First-principles data

| compound | space group | case | functional | remark | result | lab value |
|---|---|---|---|---|---|---|
| gas-phase reaction SbCl2(NH2) → SbCl2 + NH2 | - | - | r2SCAN-D4//PBE0-D3(BJ) | not checked against measurements | bond dissociation enthalpy at 298 K 268.2 kJ/mol | - |
| Cu(cyclo[CCH2CH2CHCHCH2CH2CH])(hfac) adsorbed on Al-terminated θ-CuAl2(001) | - | hfac: hexafluoroacetylacetonate | rev-vdW-DF2 | the surface itself rearranges | smallest bond length between Cu of the adsorbate and Al of the surface 2.45 Å; smallest bond length between C of the adsorbate and Al of the surface 2.02 Å; smallest bond length between O of the adsorbate and Al of the surface 1.87 Å; longest intra-adsorbate Cu-C bond length 2.28 Å; longest intra-adsorbate C-C bond length 1.55 Å; longest intra-adsorbate O-C bond length 1.47 Å | - |
| SiBrCl3 adsorbed on Si-terminated ZrSi2(021) (axes c < a < b) | - | - | rev-vdW-DF2 | - | intramolecular Cl–Si bond length of the adsorbed species 2.04 Å; intramolecular Si–Br bond length of the adsorbed species 2.21 Å | - |
| bare Ta(110) | - | surface Ta atom (bonded to 14 Ta; 2.2 Å below the surface's top heavy atom; one of 16 alike) | RPBE ΔSCF on r2SCAN+rVV10 geometries | - | BE(Ta 4f7/2) relative to the Fermi edge with single-line experimental calibration 21.58 eV; Ta 4f7/2 core-level shift with respect to the substrate line 0.02 eV | - |
| low-density amorphous structure of InGaZnO₄ at 5.24 grams per cubic centimetre | - | In atom (bonded to 5 O at 2.05 to 2.18 Å), defect-free, quenched sample 7 | r2SCAN with semicore states | such values missed their lab check, which had only other elements; a learned potential made the glass | ¹¹⁵In NQCC (C_Q) -202 MHz | - |
| gas-phase reaction InH2(vinyl) → InH2 + vinyl | - | - | a collision-limit estimate on ωB97M-V//PBE0-D3(BJ) | not checked against measurements | upper-bound log10 k(p→∞) at 200 °C, with k in s⁻¹ -15.6; upper-bound log10 k(p→∞) at 300 °C, with k in s⁻¹ -9.8; upper-bound log10 k(p→∞) at 400 °C, with k in s⁻¹ -5.7 | - |
| amorphous In-Ga-Zn oxide (In:Ga:Zn = 1:1:2) | - | O atom (bonded to 3 Ga; 3.35 Å from the defect) at an O vacancy holding one H (charge -1; as H on metal; the missing O was bonded to 1 In and 2 Zn; nearest metals Zn at 1.6 Å, Zn at 1.9 Å, In at 2.0 Å, Zn at 3.0 Å and Zn at 3.1 Å) | LAK on r2SCAN geometries | such values missed their lab check; a learned potential made the glass; it may ionize in a larger cell; metals trap two of the electrons, and in HSE06 such forms are almost never as stable as charge +1 | electric quadrupole coupling constant C_Q of the O-17 nucleus 5.02 MHz | - |
| the gas-phase dissociative electron attachment e⁻ + BBr3 → BBr2 + Br⁻ | - | - | ωB97M-V//ωB97X-D3(BJ) | not checked against measurements | thermodynamic threshold (T = 0 K) 1.02 eV | - |
| TiN(111) with a mixed O/OH termination (O:OH = 2:1) filling all sites of the next N layer | - | C atom (in C6H16N, which has no bond to the surface; bonded to 3 H and C; one of 3 alike) of reacted NEt3 (turned into C6H16N (with H from the slab, with no bond to the surface)), coverage 1.08 per nm² | RPBE ΔSCF on r2SCAN+rVV10 geometries | its lab check passed, but had no case like this; an idealized termination; other products may be lower; the hole is probably overscreened in this small cell; a charge-transfer final state, so the main line may lie higher | BE(C 1s) relative to the Fermi edge with single-line experimental calibration 286.34 eV | - |
| polar o-phase of Hf₀.₅Zr₀.₅O₂ (Pca2_1) with Si substituting 6.25% of the cations and 1.56% of the O sites left vacant without charge compensation | - | stress-free, one quasi-random Hf15Zr15Si2O63 cell | HSE06 | not checked against measurements; the polar phase is strongly distorted | direction-averaged clamped-strain static permittivity 26.0; direction-averaged optical permittivity 4.53; ε11^S (static, a = long axis) 19.0; clamped static relative permittivity along b 27.4; static dielectric constant along the polar c axis at fixed strain 31.4 | - |
| hexafluoroacetylacetone (enol) adsorbed on Ir(111), with a quarter layer of O in fcc hollows (2×2) | - | coverage 0.98 per nm², intact | r2SCAN+rVV10 | a bond of the surface opens | slab deformation energy 2.32 eV; deformation energy of the adsorbate 4.05 eV; interaction energy of the strained adsorbate and surface in the distortion/interaction analysis -8.25 eV; Ec^nl contribution to E_ads -0.85 eV | - |
| abstraction reaction Ga(CH₃)₃ + CH₃ → Ga(CH₂)(CH₃)₂ + CH₄ in the gas phase | - | - | transition-state theory with Eckart tunneling on r2SCAN-D4//ωB97X-D3(BJ) | - | log10(k∞/cm³ molecule⁻¹ s⁻¹) at 100 °C -16.1; log10(k∞/cm³ molecule⁻¹ s⁻¹) at 200 °C -15.4; log10(k∞/cm³ molecule⁻¹ s⁻¹) at 300 °C -14.8; log10(k∞/cm³ molecule⁻¹ s⁻¹) at 400 °C -14.4 | - |
| O at the symmetric Σ9 (221)[11̄0] tilt GB in Mo (bcc) | - | interstitial, 3.36 solute atoms per nm² | PBEsol + Landauer transport | the same calculation in r2SCAN missed its lab check on pure metals' clean boundaries; may not be converged | increase in resistance-area product over the clean boundary 0.19 fΩ m²; ASR (area-specific resistance) 1.04 fΩ m²; R̄ 56.2 %; Landauer conductance per unit cross-sectional area 0.5422 ×10¹⁵ S/m² | - |
| Cl atom loss from gaseous GeCl₃(OAc) to form GeCl₂(OAc) | - | - | ωB97M-V//ωB97X-D3(BJ) | not checked against measurements | bond dissociation energy (BDE) at 0 K 3.76 eV | - |
| an adlayer of CH on Co(0001) | - | 0.85 nm² cell | rev-vdW-DF2 | - | WF at 1.2 per nm² 5.04 eV; average Bader charge per adsorbate at a coverage of 1.2 nm⁻² -0.51 e; WF at 4.7 per nm² 4.61 eV; average Bader charge per adsorbate at a coverage of 4.7 nm⁻² -0.48 e; WF at 7.1 per nm² 4.38 eV; average Bader charge per adsorbate at a coverage of 7.1 nm⁻² -0.47 e | - |
| diamond cubic Si | Fd-3m | interstitial Fe, charge +1, spin 3/2, about C3v symmetry, nucleus: Si with 4 Si at 2.35 to 2.42 Å and 1 Fe at 2.43 Å, 2.43 Å from the atom with the most spin, mean of 3 alike | HSE06 | the isotropic part lacks core polarization | ²⁹Si principal hyperfine coupling constant (smallest in magnitude) 0.52 MHz; ²⁹Si principal hyperfine coupling constant (intermediate in magnitude) -2.48 MHz; largest-magnitude principal value of the ²⁹Si hyperfine tensor -2.68 MHz | - |
| LaCu2 | P6/mmm | - | RPBE | - | a-axis lattice constant 4.396 Å; c-axis length 3.9063 Å | a = 4.346, c = 3.82 Å (300 K, powder X-ray diffraction) |
| wurtzite AlN with La on 33.3% of the cation sites | - | (0001) film at +3% biaxial strain, one quasi-random Al32La16N48 cell, single domain | LDA | the same calculation in r2SCAN+rVV10 missed its lab check | d33,f (clamped film, out-of-plane) 7.54 pm/V | - |
| SiH4 adsorbed on bare rutile SnO2(110) | - | coverage 0.78 per nm², intact | HSE06-D3//r2SCAN+rVV10 | not checked against measurements; depends on the slab's thickness; at best metastable, as a reacted form is lower in r2SCAN+rVV10 | adsorption energy, negative when adsorption is favourable -0.68 eV | - |
| zinc-blende SiC | - | interstitial magnesium atom (Mgᵢ), in the lowest form on its migration path | HSE06 | not checked against measurements | V_rel (q = +2, EF = VBM) 13.0 Å³; relaxation volume of the defect with charge +2, electron chemical potential at the CBM 12.1 Å³ | - |
| amorphous phase of In-Ga-Zn-O with 3:1:1 cation stoichiometry | - | O vacancy (charge +1; the missing O was bonded to 2 In and 1 Ga; nearest metals Ga at 1.8 Å, In at 2.0 Å, In at 2.9 Å, In at 3.3 Å and Zn at 3.3 Å) | HSE06 | not checked against measurements; a learned potential made the glass | energy relative to the average of the two neighboring charge states (positive if this form is never stable) 0.85 eV | - |
| non-crystalline SiO₂ with 4.1 surface OH groups per square nanometer | - | reaction O-H* + Hf(NMe2)4 → O-Hf(NMe2)3* + HNMe2 (Hf(NMe2)4 = tetrakis(dimethylamido)hafnium) at a full inhibitor layer of 2,2,6,6-tetramethyl-3,5-heptanedione (enol) (bound by Hthd + OH* → C11H19O2* + H2O; 1.4 per nm²), 1.45 nm² cell | rev-vdW-DF2//r2SCAN+rVV10 | not checked against measurements; one patch of a glass that a learned potential made; the reference layer relaxed to a lower form; the slab has a lower form | reaction energy from the separated reactants to the adsorbed products -0.28 eV; reaction energy between isolated reactants and isolated products -0.39 eV | - |
| the gas-phase dissociative ionization e⁻ + Si(allyl)Me3 → Si(allyl)Me2⁺ + CH3 + 2 e⁻ | - | - | r2SCAN-D4//ωB97X-D3(BJ) | not checked against measurements | thermodynamic threshold (T = 0 K) 9.50 eV | - |
| gas-phase dissociation Mo(iPrCp)2H2⁺ → Mo(iPrCp)2H + H⁺ | - | - | ωB97M-V//ωB97X-D3(BJ) | not checked against measurements | D(0 K) 10.30 eV | - |
| TiO₂ in the rutile structure with Al on 2 of the Ti sites and 1 O site left vacant in 8 formula units | - | lowest arrangement found, stress-free | HSE06 on r2SCAN+rVV10 geometries | not checked against measurements; a lower form of the rutile cell exists | energy relative to 0.75 rutile TiO2 + 0.125 corundum Al2O3 205.4 meV per formula unit | - |
| the fcc Ir(111) / Os2Al3-type Ru2Al3(110) junction | - | listed from the bottom up, matched at 15:3 surface cells, strained by up to 2.1%, each crystal's close-packed rows turned from the last one's by 25° | RPBE | the same calculation in r2SCAN missed its lab check; an idealized interface | work of adhesion between the lower Ir and the upper Ru₂Al₃ 3.41 J/m² | - |
| gas-phase dissociative ionization e⁻ + Zr(SiMe3)Cl3 → ZrCl3 + SiMe3⁺ + 2 e⁻ | - | - | r2SCAN-D4//ωB97X-D3(BJ) | not checked against measurements | thermodynamic threshold (T = 0 K) 8.55 eV | - |
| BN | F4̄3m | interstitial titanium atom (Tiᵢ) | G0W0 from r2SCAN + r2SCAN relaxation energies | a lower state may be missing; less sure for a partly filled d or f shell; an unsure finite-size correction; the host's gap may be too narrow; not converged with the cell's size; not checked against measurements | transition level ε(+4/+2) measured from the VBM 1.47 eV | - |
| non-crystalline TiO₂ with 4.1 surface OH groups per square nanometer | - | dicarbonyl(methylcyclopentadienyl)(nitrosyl)molybdenum adsorbed, 1.46 nm² cell | rev-vdW-DF2//r2SCAN+rVV10 | not checked against measurements; one patch of a glass that a learned potential made | adsorption energy for molecular (undissociated) adsorption, negative if favourable -0.80 eV | - |
| ZrI3 | P63/mcm | - | RPBE//rev-vdW-DF2 | not checked against measurements; has imaginary modes | harmonic-phonon reaction free energy for formation from solid Zr and I2 gas (200 °C, 1 bar) -0.664 eV atom⁻¹; harmonic-phonon reaction free energy for formation from solid Zr and I2 gas (300 °C, 1 bar) -0.606 eV atom⁻¹; harmonic-phonon reaction free energy for formation from solid Zr and I2 gas (400 °C, 1 bar) -0.548 eV atom⁻¹ | - |
| perovskite SrTiO₃ with 4 Sr replaced by La and 4 Ti by Sc in a supercell of 8 formula units | - | one quasi-random cell, stress-free, space group P1, pseudocubic axes a ≤ b ≤ c, single domain at 0 K and fixed strain | r2SCAN+rVV10 with PBEsol's Born charges and ε∞ | this method missed its lab check; the cell is polar, so this may be a frozen ferroelectric's response; omits the quantum motion that keeps real SrTiO3 non-polar | minimum principal static relative permittivity 46.8; intermediate principal static relative permittivity 46.9; max. principal static k-value 60.2 | - |
| (NH₂ + H)/AlN(101̄0) (one Al-NH₂ bond per top Al, one N-H bond per top N) | - | surface N atom (bonded to 3 Al, and to Al of the adsorbate; 1.8 Å below the adsorbate-free surface's top heavy atom) beside the adsorbed product of the step N-H* + AlBr3 → N-AlBr2* + HBr, coverage 1.08 per nm² | r2SCAN on r2SCAN+rVV10 geometries | the product may have lower forms | ground-state QTAIM charge of N -2.39 e; QTAIM charge of N in the presence of the core hole, including the hole's charge -1.76 e | - |